First-principles data

| compound | space group | measured | functional | remark | net magnetic moment [μB per atom] |
|---|---|---|---|---|---|
| AgBiP2Se6 | R3 | - | optB86b-vdW | - | 0.00 |
| monoclinic MgMnO<sub>4</sub>H<sub>2</sub> | #14 | - | r2SCAN+rVV10 | - | 0.00 |
| rhombohedral Al<sub>2</sub>MnNiO<sub>6</sub> | #146 | - | r2SCAN+U | - | 0.10 |
| Cs2BeTeS | Ima2 | - | HSEsol | - | 0.00 |
| monoclinic Sc<sub>2</sub>YLaO<sub>6</sub> | #11 | - | GGA-PBE | - | 0.00 |
| orthorhombic FeWP | #62 | - | GGA-PBE | - | 0.00 |
| triclinic ordered Rb<sub>0.5</sub>Na<sub>0.5</sub>Cu<sub>3</sub>S<sub>2</sub> | #2 | - | r²SCAN | - | 0.00 |
| monoclinic Fe<sub>2</sub>LiO<sub>3</sub> | #12 | - | r2SCAN+U | - | 0.00 |
| tetragonal MgGd | #123 | MgGd (Pm-3m): net moment = 2.5 μB/atom (roughly, the net moment of a canted state, at a low temperature, by magnetisation measurements) | r²SCAN | - | 0.00 |
| hexagonal intermetallic Ho6RuAu2 | P-62m, hexagonal | - | r²SCAN | 4f moments left out | 0.00 |
| Sr4As2O | I4/mmm | - | r²SCAN | - | 0.00 |
| AuSeCl | P21/m | - | HSE06+D3 | - | 0.00 |
| TlAlF4 | P4/mmm | - | r²SCAN | - | 0.00 |
| GdMgPb | I4/mmm | - | r²SCAN | - | 0.00 |
| tetragonal PdRb<sub>2</sub>Cl<sub>4</sub> | #139 | - | r²SCAN | - | 0.03 |
| monoclinic Tc<sub>2</sub>Os<sub>2</sub>Sr<sub>3</sub>O<sub>12</sub> | #8 | - | r²SCAN | - | 0.00 |